crystal, space group, case, theory, remark, result, experimental value
tetragonal Mn2FeCoAl8, "I4/mmm, #139", -, PBEsol, -, net magnetic moment 0.21 μB per atom, -
tetragonal MoPt3Al2, "P4/mmm, #123", constrained to the MoRh3Al2 lattice, PBEsol, -, density of states within about 0.2 eV of the Fermi level 0.612 states/eV per atom, -
monoclinic CsK2RbAu2P2, "Pm, #6", -, HSE06, -, calculated smallest direct gap 1.500 eV, -
RbCl2, I4/mmm, -, DD-RSH-CAM, -, calculated smallest direct gap 6.609 eV, -
orthorhombic InS, -, -, LDA, -, volume 22.1 Å³ per atom, volume 23.29 Å³/atom (diffraction)
tetragonal InGa2N3, "I-4m2, #119", "+3% uniaxial deformation along [001], cell otherwise fixed", DD-RSH-CAM, "doubtful: the k-mesh, or the interpolation on it, may be too coarse", calculated band gap 1.39 eV, -
GaAl2BAs4, R3m, -, r²SCAN, -, volume 20.6 Å³ per atom, -
tetragonal LaAgGa2Al, "I-4m2, #119", -, LDA, -, formation energy -0.58 eV per atom, -
CsRbNaAlH6, F-43m, +0.5% biaxial strain in the (001) plane, LDA, -, volume 13.9 Å³ per atom, -
tetragonal PtAl4Ge, "P4/mmm, #123", -, rev-vdW-DF2, -, density of states within about 0.2 eV of the Fermi level 0.243 states/eV per atom, -
Pt2SeS, Fmmm, -0.75% uniaxial strain along [100], LDA, -, volume 19.2 Å³ per atom, -
tetragonal InGa2AlP4, "P-42m, #111", under biaxial strain of +1% in the (001) plane, PET-OMAD-S+D3(BJ) (machine-learned potential), -, volume 21.0 Å³ per atom, -
rhombohedral KMg2Cd2Bi3, "R-3m, #166", -, LDA, doubtful: the cell isn't fully relaxed, formation energy -0.24 eV per atom, -
tetragonal Ag2HgSnSe4, "I-42m, #121", -, r²SCAN, -, lowest optical phonon at the zone centre (negative if imaginary) 17.73 cm⁻¹, -
BaPtSb, P-6m2, -, r²SCAN, -, resistivity from phonons at 300 K (in the basal plane) 30.38 μΩ cm; resistivity from phonons at 300 K (along c) 353.9 μΩ cm; electron-phonon coupling constant λ 0.675; electrons' mean free path at 300 K 4.303 nm, -
hexagonal V2ZnN, "P63/mmc, #194", -, SG4, -, lowest optical phonon at the zone centre (negative if imaginary) 89.58 cm⁻¹, -
orthorhombic YGe3, "Cmcm, #63", "+2% uniaxial deformation along [010], cell otherwise fixed", v2-sregTM, -, density of states within about 0.2 eV of the Fermi level 0.302 states/eV per atom, -
9R-ZnS, -, -, PBEsol, without LO-TO splitting, highest zone-center phonon frequency 337 cm⁻¹, "ZnS (F-43m): highest zone-centre phonon 278 cm⁻¹ (at 16 K, by Raman scattering)"
K3NaN4Cl2, Cm, -, r²SCAN, -, lowest optical phonon at the zone centre (negative if imaginary) 70.39 cm⁻¹, -
orthorhombic Ir2CuNiAl4, "C222, #21", -, HSE06, -, lowest optical phonon at the zone centre (negative if imaginary) 104.8 cm⁻¹, -
Ba2InO3F, P4/nmm, "+2% biaxial strain in the (001) plane, other dimensions held", HSE06, -, calculated smallest direct gap 4.103 eV, -
rhombohedral Sr2TeBr2, "R-3m, #166", +2.25% uniaxial deformation along [0001], rev-vdW-DF2, -, "energy relative to the unstrained cell 0.843 meV/atom; uniaxial stress, positive in tension 0.323 GPa", -
monoclinic Y5InN6, "P2/m, #10", -, HSE06, -, highest zone-centre vibration of the computed cell 592.3 cm⁻¹, -
orthorhombic NaLi2Se9, "Imm2, #44", -, rev-vdW-DF2, doubtful: it includes the strain energy of another functional's geometry, formation energy -0.39 eV per atom, -